InCu2Sb(11-20) surface [P-6m2] (12.6 Å thick) was studied in DFT-PBEsol, where its WF equals 4.42 eV.

Ti3MoSe4Te3S [Pm] was studied in PBE+D3(BJ), where its average distance from Ti to its 6 nearest neighbors equals 2.630 Å.

SnGeSTe(11-20) surface [R3m] (8.3 Å thick) was studied in DFT-PBEsol, where its ionisation energy equals 4.71 eV.

Within DFT (LDA), alpha-MoSi2(001) surface [I4/mmm] (11.7 Å thick) (remark: doubtful: it includes the strain energy of another functional's geometry) is found to have a surface energy per unit area of 2.72 J/m2.

A neutral missing indium atom in InAl2Sb3 [I-4m2] (30-atom supercell, referenced to the pure elements) was studied in DFT-PBEsol, where its defect formation enthalpy ΔH_f equals 2.29 eV.

Within DFT-PBE, TaW2N3(11-20) surface [P-6m2] (5.8 Å thick) is found to have a WF of 4.50 eV.

Ag5Cl3Br2(100) surface [Immm] (5.9 Å thick) was studied in DFT-PBEsol, where its surface energy per unit area equals 0.41 J/m2.

face-centered cubic Ru was studied in DFT-PBE, where its electronic density of states near the Fermi level (within about 0.2 eV) equals 1.057 states/eV per atom and its average Fermi velocity equals 6.962 10⁵ m/s.

Within HSE06@PBE, SiGe(110) surface [C2/c] (9.9 Å thick hydrogen-passivated film) is found to have a theoretical electronic band gap of 1.95 eV. Experimentally, Si0.5Ge0.5 (alloy, amorphous) has an optical gap of 1.45 eV (film, hydrogenated a-Si,Ge:H, about 50 at.% Ge, glow discharge, Tauc plot).

Within PW91, a two-dimensional (2D) nanosheet of HfSSe [P3m1] (number of layers: 2) (remark: doubtful) is found to have an ionisation energy of 5.80 eV.

Cs4PF [Pmn21] was studied in DFT-PBEsol (remark: doubtful), where its electronic density of states near the Fermi level (within about 0.4 eV) equals 0.311 states/eV per atom.

A two-dimensional (2D) nanosheet of MoSSe [P-3m1] (1 monolayer) was studied in DFT-PBE, where its theoretical electronic band gap equals 1.68 eV. In the lab, MoSSe (P3m1) shows an optical gap of 1.78 eV (film, 1 layer, 0 K, photoluminescence of the neutral exciton).